Task: estimate the PBE+U+D3 result for hexagonal InVCl₃ (P6₃/mmc) (remark: without LO-TO splitting).
Answer: maximum zone-center phonon frequency (no LO-TO splitting) 310 cm⁻¹

Q: What does PBE+U give for cubic RbPdCrF₆ (F4̄3m) (remark: without LO-TO splitting)?
A: The maximum zone-center phonon frequency (no LO-TO splitting) is 514 cm⁻¹.

Q: What does r2SCAN meta-GGA give for monoclinic Rh₂O₃ (C2/m) (remark: without LO-TO splitting)?
A: The maximum zone-center phonon frequency (no LO-TO splitting) is 594 cm⁻¹.

Q: What does r2SCAN+rVV10 give for HgPdSe2 (C2/m) (remark: without LO-TO splitting)?
A: The maximum zone-center phonon frequency (no LO-TO splitting) is 231 cm⁻¹.

Q: What does PBE+U+D3 give for NiRe2O8 (P-3m1) (remark: without LO-TO splitting)?
A: The maximum zone-center phonon frequency (no LO-TO splitting) is 1022 cm⁻¹.

Q: What does r2SCAN meta-GGA give for triclinic CuAu₃S₂ (P1̄) (remark: without LO-TO splitting)?
A: The maximum zone-center phonon frequency (no LO-TO splitting) is 409 cm⁻¹.

Q: What does r2SCAN+rVV10 give for Rb6AlSb3 (P21/m) (remark: without LO-TO splitting)?
A: The maximum zone-center phonon frequency (no LO-TO splitting) is 331 cm⁻¹.

Q: What does r2SCAN+rVV10 give for zinc-blende BeSe (remark: without LO-TO splitting)?
A: The maximum zone-center phonon frequency (no LO-TO splitting) is 502 cm⁻¹.
Experiment gives BeSe (F-43m) a highest zone-centre phonon of 501 cm⁻¹ (film, Raman scattering).